HfZr2N in C2, uniaxial strain ∥ [100]: +0.5% by DFT-HSE06 => calculated band gap 0.00 eV
Ca5Mg in P-62m by DFT-HSE06 => calculated band gap 0.00 eV
W, uniaxial strain ∥ [111]: +0.5% by DFT-HSE06 => calculated band gap 0.00 eV [expt.: unstrained W (Im-3m): band gap = 0 eV (a metal, no gap)]
TiMnCoSn in F-43m, +3% biaxial (001) strain at constant perpendicular cell length by DFT-HSE06 => calculated band gap 0.85 eV
ordered Cs0.4Rb0.6H in C2/m by DFT-r2SCAN => calculated band gap 3.09 eV
MgRhPdGa in F-43m by DFT (LDA) => calculated band gap 0.00 eV
V2N in Pnnm by PBEsol+DMFT => calculated band gap 0.00 eV
BiSbAs2 in R3m, uniaxial strain ∥ [1-100]: -1% by r2SCAN+D3(BJ) => calculated band gap 0.00 eV
Y2TeSe in P4mm, on the lattice of In2TeSe by DFT-HSE06 => calculated band gap 0.00 eV
LaReSi2 in Cmcm, same cell size and shape as LaMnSi2 by DFT-HSE06 => calculated band gap 0.00 eV
KHgSb in P6_3/mmc by DFT-HSE06 => calculated band gap 0.00 eV [expt.: band gap = 0.2 eV (roughly, an indirect gap, at 10 K, by angle-resolved photoemission, on a single crystal)]
Mg2Al2S3Te2 in P-3m1, -2.4% isotropic strain within the (0001) plane by HSE06+D3 => calculated band gap 2.75 eV
CuNiO2 in C2/m, +0.5% isotropic strain within the (001) plane by DFT-HSE06 (remark: doubtful) => calculated band gap 2.42 eV [expt.: CuNiO2 (phase not stated): band gap = 2.4 eV (sol-gel film on p-Si)]
Pb2CuO2F2 in I4/mmm, same cell size and shape as Ba2CuO2F2 by DFT-PBEsol => calculated band gap 0.00 eV
Cd4ZnTe5 in R3m by DFT-HSE06 => calculated band gap 1.52 eV [expt.: Cd0.8Zn0.2Te (alloy, F-43m): optical gap = 1.57 eV (300 K, transmission cut-on energy, optical transmission)]
ordered Sc2Se1.75S1.25 in C2 by evGW0@r2SCAN => calculated band gap 2.20 eV
Ca6Se3O2 in C2/m by r2SCANh => calculated band gap 0.72 eV
BiRhCl6 in C2 by HSE06+D3(BJ) => calculated band gap 2.70 eV
CsAgPo in P4/nmm by CAM-B3LYP+SOC => calculated band gap 2.37 eV
CuHg2AlS4 in I-42m, on the lattice of CuHg2AlSe4 by r2SCANh+SOC => calculated band gap 0.75 eV
CdSiPSb in I212121, on the lattice of CdSiPAs by B3PW91 => calculated band gap 1.49 eV
ZrInSb2 in Amm2 by SCAN => calculated band gap 0.00 eV
Na3H2At in I4/mmm by DFT-r2SCAN => calculated band gap 3.84 eV
ZnBe4S2Se3 in Imm2 by DFT-HSE06 => calculated band gap 3.33 eV